First-principles data

ZnPb2Mg2Se5 (space group Imm2, No. 44)
functional: DFT (PBEsol)
remark: doubtful
direction-averaged hole mass mh (harmonic mean): 0.532 m_0

C4H2N10O7 (space group Pc, No. 7)
functional: rVV10
a: 7.814 Å
b-axis length: 8.203 Å
lattice constant c: 8.749 Å
theoretical density: 2.027 g/cm3
average nearest-neighbour interatomic distance: 1.247 Å
β (conventional cell): 118.1 degrees
observed: a = 7.8 Å (single crystal, 173 K, single-crystal XRD, on the paper's own axes)

Bi4Ba5 (space group Cmce, No. 64), under 2 GPa
functional: DFT (PBEsol)
mean atomic volume: 39.2 Å^3/atom

In2PtPdZr2Mg2 (space group P-4m2, No. 115)
functional: SCAN+rVV10
ΔHf: -0.66 eV/atom

Cu3PSSe3 (space group Cm, No. 8)
functional: PET-OMAD-S (machine-learned potential)
ΔHf: -0.19 eV/atom

Cd7ZnSeTe7 (space group R3m)
functional: DFT (LDA)
remark: doubtful: it includes the strain energy of another functional's geometry
ΔHf: -0.28 eV/atom

Ga2In4N3As3 (space group P-4m2, No. 115)
functional: WC
average DOS within approximately ±0.4 eV of the Fermi level: 0.176 states/eV per atom

hexagonal hafnium diboride, +2% [1-100] uniaxial strain
functional: DFT (r2SCAN)
computed bandgap energy: 0.00 eV
observed: unstrained HfB2 (P6/mmm): band gap 0 eV (a metal, no gap)

In2AuIrLi4 (space group P-6m2, No. 187)
functional: PET-MAD-S 1.6 (machine-learned potential)
remark: without LO-TO splitting
top zone-centre optical mode: 424 cm-1

Al2AgAu6 (space group Fmmm, No. 69)
functional: PET-OMat-S (machine-learned potential)
remark: without LO-TO splitting
top zone-centre optical mode: 240 cm-1

Lu4CTe3 (space group Cmmm)
functional: BLYP
remark: doubtful: it includes the strain energy of another functional's geometry
ΔHf: -1.00 eV/atom

Sn2As2Te5 (space group P-3m1, No. 164), ordered P-3m1 structure with 14% unlike-atom pairs
functional: r2SCAN+rVV10
ΔHf: -0.10 eV/atom

GeSiO4 (space group Cm), Cm order with 50% unlike pairs
functional: MACE-MPA-0 (machine-learned potential)
mean atomic volume: 19.3 Å^3/atom

In4C3 (space group R-3m, No. 166)
functional: SCAN
remark: doubtful: it includes the strain energy of another functional's geometry
ΔHf: 0.91 eV/atom

Ga2Ru2Ge (space group P-3m1, No. 164)
functional: RPA@r2SCAN
ΔHf: -0.19 eV/atom

BaBF5 (space group Pmn2_1, No. 31), (001) biaxial strain, ε = +1%
functional: hybrid DFT (HSE06)
a: 5.057 Å
b-axis length: 8.677 Å
lattice constant c: 4.485 Å
theoretical density: 4.103 g/cm3
average nearest-neighbour interatomic distance: 1.767 Å
shortest B–neighbor distance in the first coordination shell: 1.376 Å